Within GGA-PBEsol, Ga4AlBN6 in R3 (-2% uniaxial strain along [0001]) is found to have a mean atomic volume of 10 Å³/atom.
Within MACE-MPA-0 (machine-learned potential), ordered MgSe<sub>0.5</sub>Te<sub>0.5</sub> in I-42d (+1.2% equibiaxial strain in (001)) is found to have a mean atomic volume of 31 Å³/atom.
Mg2TeO5 in Cmcm was studied in r²SCAN, where its mean atomic volume equals 12 Å³/atom.
AlB3P2As2 in P3m1 was studied in rMS-RPBEl, where its mean atomic volume equals 15 Å³/atom.
TlBiTe<sub>2</sub> in R3m was studied in HSE, where its mean atomic volume equals 36 Å³/atom.
Within MACE-MPA-0 (machine-learned potential), MgPtPdSi in Pmmm is found to have a mean atomic volume of 15 Å³/atom.
K<sub>2</sub>Mg<sub>3</sub>SiP<sub>4</sub> in C222 was studied in PET-OMat-S (machine-learned potential), where its mean atomic volume equals 25 Å³/atom.
diamond (C) (+1.2% axial strain in the [111] direction) was studied in r²SCAN, where its mean atomic volume equals 6 Å³/atom. When unstrained C (Fd-3m) is measured, the volume is 5.67 Å³/atom (313 K, diffraction).
Within GGA-PBEsol, Sc<sub>5</sub>Y<sub>3</sub>N<sub>8</sub> in P4mm is found to have a mean atomic volume of 12 Å³/atom.
Within PET-MAD-S 1.6 (machine-learned potential), As<sub>2</sub>S<sub>5</sub> in Fdd2 is found to have a mean atomic volume of 30 Å³/atom.
Within r²SCAN, Zn6SeSTe4 in I222, no. 23 (-0.8% biaxial strain in the (010) plane) is found to have a mean atomic volume of 23 Å³/atom.
SnHg<sub>5</sub>Se<sub>5</sub>Te in P3m1 was studied in PET-OMat-S (machine-learned potential), where its mean atomic volume equals 26 Å³/atom.
ScAlWO6 in P-31c was studied in MACE-MPA-0 (machine-learned potential), where its mean atomic volume equals 11 Å³/atom.
FrTl<sub>2</sub>NbSe<sub>2</sub>S<sub>2</sub> in Fmm2 was studied in PET-MAD-S 1.6 (machine-learned potential), where its mean atomic volume equals 34 Å³/atom.
Within TPSS, rhombohedral BaTiO<sub>3</sub> (+0.8% equibiaxial strain in (11-20)) is found to have a mean atomic volume of 13 Å³/atom. In the lab, unstrained BaTiO3 (R3m) shows a volume of 12.84 Å³/atom (diffraction).
Within r²SCAN+SOC, ordered Ta<sub>2.5</sub>Nb<sub>0.5</sub>C<sub>2</sub> in P4/m (under 3 GPa pressure) is found to have a mean atomic volume of 12 Å³/atom.
Ba<sub>2</sub>SrMn<sub>2</sub>O<sub>8</sub> in R-3m was studied in PET-OMat-S (machine-learned potential), where its mean atomic volume equals 16 Å³/atom.
CdAu<sub>2</sub>F<sub>8</sub> in C2/m was studied in r²SCAN+rVV10, where its mean atomic volume equals 15 Å³/atom. In experiments on CdAu2F8 (P4/mcc), the volume is 15.55 Å³/atom (diffraction).
Sn<sub>2</sub>PtSSe<sub>5</sub> in P3m1 (under 4 GPa pressure) was studied in optB88-vdW, where its mean atomic volume equals 23 Å³/atom.
CdGaAlSTeSe<sub>2</sub> in P1 was studied in PET-MAD-S 1.6+D3(BJ) (machine-learned potential), where its mean atomic volume equals 26 Å³/atom.
Hf<sub>4</sub>InPC<sub>2</sub> in P-6m2 was studied in GGA-PBEsol, where its mean atomic volume equals 16 Å³/atom.
Within r²SCAN, WFe<sub>2</sub>Ni in P4/mmm (under 5 GPa pressure) is found to have a mean atomic volume of 12 Å³/atom.
tellurobismuthite (Bi<sub>2</sub>Te<sub>3</sub>) was studied in SCAN+rVV10, where its mean atomic volume equals 34 Å³/atom. In the lab, it shows a volume of 33.87 Å³/atom (diffraction).
Hf<sub>2</sub>GaSb<sub>3</sub> in P-4m2 (under 4.5 GPa pressure) was studied in HSE, where its mean atomic volume equals 21 Å³/atom.